{"formula": "GeC3O8", "sg": "C2", "case": "+2% uniaxial strain along [100]", "xc": "GGA-PBEsol", "mean electron effective mass [m_e]": 0.87}
{"formula": "Hf3 Se5 Te3 Zr1", "sg": "Pm", "xc": "PBE+D3(BJ)", "lattice constant a [Å]": 6.525, "lattice constant b [Å]": 3.790, "lattice constant c [Å]": 12.63, "density [g/cm³]": 7.468, "mean distance to the nearest neighbour [Å]": 2.715, "β of the conventional cell [°]": 90.24}
{"formula": "gamma-P3N5", "case": "(001) plane strained biaxially by -1.2%", "xc": "GGA-PBEsol", "lattice constant a [Å]": 2.587, "lattice constant b [Å]": 12.76, "lattice constant c [Å]": 4.427, "density [g/cm³]": 3.704, "mean distance to the nearest neighbour [Å]": 1.665, "shortest distance from N to its first shell of neighbours [Å]": 1.576, "measured": "P3N5 (Imm2): a = 2.613, b = 12.872, c = 4.4 Å (diffraction, on the paper's own axes); unstrained P3N5 (γ, Imm2): density = 3.65 g/cm³"}
{"formula": "Pb1 Se5 Sn4", "sg": "I4/mmm", "case": "(001) plane strained biaxially by +2.4%", "xc": "GGA-PBEsol", "remark": "doubtful", "energy relative to the unstrained cell [meV/atom]": 13.28}
{"formula": "Bi2 Ge1 Se2 Te2", "case": "freestanding sheet", "xc": "GGA-PBE", "lattice constant a [Å]": 4.221, "mean distance to the nearest neighbour [Å]": 2.931, "height between the outermost atoms [Å]": 11.10}
{"formula": "Li5Sb", "sg": "R32", "case": "+1.6% biaxial strain in the (0001) plane, other dimensions held", "xc": "GGA-PBE", "density of states within about 0.2 eV of the Fermi level [states/eV per atom]": 0.407, "energy relative to the unstrained cell [meV/atom]": 1.556, "mean in-plane stress, positive in tension [GPa]": 0.889}
{"formula": "La2 O8 Sb1 Ta1", "sg": "Cm", "case": "(010) plane strained biaxially by +1%", "xc": "HSE06+D3(BJ)", "remark": "doubtful: it includes the strain energy of another functional's geometry", "energy relative to the unstrained cell [meV/atom]": 4.615}
{"formula": "Mo1 S2 Se2 W1", "sg": "P3m1", "case": "+1% [11-20] uniaxial strain", "xc": "PBE+D3(BJ)", "lattice constant a [Å]": 3.217, "lattice constant c [Å]": 24.82, "density [g/cm³]": 7.448, "mean distance to the nearest neighbour [Å]": 2.456, "shortest distance from Mo to its first shell of neighbours [Å]": 2.403, "longest distance from Mo to its first shell of neighbours [Å]": 2.528}
{"formula": "As2 Mg4 O9", "sg": "P-3", "xc": "GGA-PBE", "remark": "doubtful", "hole mass (harmonic mean over directions) [m_e]": 2.371}
{"formula": "Ge2 Pt2 Th1", "sg": "P4/nmm", "xc": "r²SCAN", "volume [Å³/atom]": 19}
{"formula": "Ge3 Ta2 W1", "sg": "Cmcm", "xc": "r2SCAN+D3(BJ)", "calculated band gap [eV]": 0.0}
{"formula": "Ag1 Co9", "sg": "Amm2", "case": "using the Co9Cu cell parameters", "xc": "GGA-PBE", "density of states within about 0.2 eV of the Fermi level [states/eV per atom]": 0.772, "spin polarisation near the Fermi level [%]": -59.80, "largest spin moment on one atom [μB]": 1.707}